DFT results

With vdW-DF-cx, we obtain for USi₃ (uranium trisilicide) (Pm3̄m) a local spin moment on U of 0.00 μ_B.

As measured, UO2 (Fm-3m) has an ordered moment of 1.8 μB (for U, neutron diffraction). Calculations on cubic uranium dioxide with BLYP yield a local spin moment on U of 1.71 μ_B.

Calculations on ThSi2-type uranium disilicide with r²SCAN yield a local spin moment on U of 2.11 μ_B.

As measured, UN (Fm-3m) has an ordered moment of 0.75 μB (rocksalt, for U, neutron diffraction). Calculations on UN (uranium nitride) (Fm3̄m) with LDA yield a local spin moment on U of 0.82 μ_B.